Calculated properties

rhombohedral AlAgF6 (R-3) by WC (remark: doubtful: it includes the strain energy of another functional's geometry) -> ΔH_f -2.12 eV atom⁻¹
Nb3WPt8 (Immm) by LAK -> electronic DOS in a window of about ±0.4 eV centered on the Fermi energy 0.415 states/eV per atom
monoclinic Ca3La3As2PS3 (Cm) by PET-MAD-S 1.6 (machine-learned potential) -> G_VRH 37.16 GPa, Hill-averaged Young's modulus 91.01 GPa, ν_H 0.225, polycrystalline longitudinal sound velocity 4.964 km s⁻¹, v_t (polycrystal) 2.958 km s⁻¹, θ_D^el 326.9 K
rhombohedral LiSc2NbO6 (R3) by MACE-MPA-0 (machine-learned potential) -> ΔH_f -3.14 eV atom⁻¹
CaTiF5 (C2/c) by HISS -> mean atomic volume 15.0 Å^3/atom [measured: volume = 14.94 Å³/atom (293 K, diffraction)]
V2Pd3Pt3 (Fmmm) by MACE-MPA-0 (machine-learned potential) -> ΔH_f -0.35 eV atom⁻¹
rhombohedral Mo5Al2C2N (R-3m) by DFT (PBEsol) -> ΔH_f -0.17 eV atom⁻¹
monoclinic H2CdF4 (C2/m) by RPA@r²SCAN (remark: doubtful: it includes the strain energy of another functional's geometry) -> ΔH_f -1.87 eV atom⁻¹